AsBGaP (Pmm2, #25) by evGW0@r2SCAN → calculated band gap 1.0 eV
ZrMn2Zn3 intermetallic (P4/mmm, #123) by DFT-PBEsol (remark: not the ground state) → DOS within ~0.2 eV of E_F 0.571 states/eV per atom, spin polarization around the Fermi energy 10.55 %, largest single-site spin moment (m_max) 2.933 μB
GaIn3Se3Te (R3m, #160), -1.6% strain applied along the [11-20] axis by PET-OMat-S+D3(BJ) (machine-learned potential) → elastic strain energy 1.263 meV/atom, longitudinal stress in uniaxial tension (+) or compression (−) -0.871 GPa
Ag2Al intermetallic (Pmmn, #59), (001) biaxial strain, ε = -1.5% by MS0 → DOS within ~0.2 eV of E_F 0.308 states/eV per atom
hexagonal ditantalum nitride (P-31m, #162), +2.4% strain applied along the [1-100] axis by DFT-HSE06 → DOS within ~0.2 eV of E_F 0.275 states/eV per atom, elastic strain energy 9.045 meV/atom, longitudinal stress in uniaxial tension (+) or compression (−) 9.438 GPa
Ta2Rh2GaAl (P-6m2) by LAK (remark: doubtful: it includes the strain energy of another functional's geometry) → ΔE_f -0.6 eV per atom
magnesium mercury sulfide (Mg3HgS4) (Pmm2, #25) by DFT-PBEsol → m_e* 0.23 m0
PtS (platinum monosulfide) (P6_3mc, #186) by M06-SX → calculated band gap 0.0 eV [measured: PtS (P42/mmc): optical gap = 1.4 eV (at an unstated temperature, by diffuse reflectance)]
lanthanum yttrium hafnium oxide (LaY3Hf4O14) (R-3m, #166), (0001) biaxial strain, ε = -1.5% by DFT-r2SCAN → mean in-plane normal stress in the tension-positive convention -5.732 GPa
B2 strontium telluride, at 2 gigapascals by DFT-HSE06 → onset energy of strong light absorption (abs. coeff. 10/μm) 2.530 eV, reflectivity at 589 nm 24.75 %, 589 nm refractive index 2.980, 589 nm extinction coefficient 0.024, 193 nm refractive index 1.584, 193 nm extinction coefficient 2.113 [measured: SrTe (Fm-3m) at ambient pressure: refractive index = 2.408 (at 589 nm)]
LiOH (R3m) by DFT-PBEsol → second-order elastic constant C33 106.3 GPa, second-order elastic constant C44 18.31 GPa, Hill-averaged Poisson ratio 0.287, longitudinal sound speed in the polycrystalline material 6.909 km s⁻¹, shear sound speed (polycrystalline) 3.776 km s⁻¹, elastic Debye temperature θ_D 640.6 K
C6H6AlIO2 (P-1) by MS1 (remark: doubtful: it includes the strain energy of another functional's geometry) → ΔE_f -0.4 eV per atom
I3SbZn3 (Pm, #6) by PET-OMat-S (machine-learned potential) → average volume per atom 36 Å³/atom
manganese boride (Mn3B4) (Immm, #71), at 16 gigapascals by DFT-PBEsol → average volume per atom 7 Å³/atom [measured: Mn3B4 (Immm) at ambient pressure: volume = 8.24 Å³/atom (diffraction)]
Cs2ThCl6 (Fm-3m) by DFT-r2SCAN → calculated E_g^dir 5.334 eV
tantalum zirconium carbide (TaZr2C) (Cmmm, #65), using the TaTi2C cell parameters by DFT-PBEsol → DOS within ~0.2 eV of E_F 0.545 states/eV per atom, ⟨v_F⟩ 4.456 10⁵ m/s, VRH shear modulus G 92.13 GPa, Hill-averaged Young's modulus 249.5 GPa, Hill-averaged Poisson ratio 0.354, longitudinal sound speed in the polycrystalline material 6.061 km s⁻¹
A15 tantalum metal by mBEEF → DOS within ~0.2 eV of E_F 1.098 states/eV per atom
Ni5AuAgIn5 (Cm) by DFT-r2SCAN → DOS within ~0.4 eV of E_F 0.454 states/eV per atom
V2C (divanadium carbide) (Pnma, #62) by OFR2 → ΔE_f -0.6 eV per atom [measured: V2C (phase not stated): formation enthalpy = -147.5 kJ/mol (298 K)]
potassium niobium sulfide (KNbS2) (P-6m2, #187) by vdW-DF-C09 → directionally averaged hole effective mass (harmonic mean) 0.516 m0, VRH shear modulus G 50.97 GPa, Hill-averaged Young's modulus 126.7 GPa, second-order elastic constant C11 148.8 GPa, second-order elastic constant C12 55.41 GPa
HgS2SeZn2 (P3m1, #156) by DFT-PBEsol → ΔE_f -0.5 eV per atom
BaMgAl3 intermetallic (I-4m2, #119) by HISS → average volume per atom 25 Å³/atom
TiCo3Al2 (P4/mmm) by MACE-MPA-0 (machine-learned potential) → VRH shear modulus G 87.44 GPa, Hill-averaged Young's modulus 224.5 GPa, second-order elastic constant C11 236.9 GPa, second-order elastic constant C12 143.3 GPa, second-order elastic constant C13 129.2 GPa, second-order elastic constant C33 282.3 GPa
AsSbTe3 (C2/m, #12) by PET-OMAD-S+D3(BJ) (machine-learned potential) → ΔE_f -0.1 eV per atom